Simulation summary

compound; space group; system; method; calculated band gap [eV]; experiment
half-Heusler NiMnSb; -; -; HSEsol; 0.00; band gap 0 eV (C1_b half-Heusler, metallic, no gap)
β-Ga2Se3; Cc, No. 9; geometry optimized with r2SCAN; r2SCANh; 2.17; band gap 1.98 eV (β, 300 K, electrical)
monoclinic B2S3; P21/c; -; r2SCANh; 3.14; B2S3 (phase not stated): band gap 3.7 eV
tetragonal BiOCl; P4/nmm, No. 129; -; PBE+D3; 2.65; band gap 3.2 eV (tetragonal)
NbCuK2S4; Fddd, No. 70; -; r2SCANh; 2.92; -
SrCu2O2; I41/amd; -; r2SCAN meta-GGA; 2.12; band gap 3.3 eV (298 K)
KLuW2O8; C2/c; -; HSE06 hybrid DFT; 5.14; -
monoclinic NiNaO2; -; -; LAK; 0.46; -
chalcopyrite CuAlS2; I-42d; on the r2SCAN structure; DD-RSH-CAM with spin-orbit coupling; 3.94; band gap 3.49 eV (chalcopyrite, direct)
Ca10Ge16B6O51; Pba2, No. 32; -; optB86b-vdW; 3.01; -
beta-CdP2; P43212, No. 96; -; r2SCAN0; 2.92; band gap 2.06 eV (single crystal, 300 K)
scheelite-type WSrO4; -; -; MS2; 4.76; -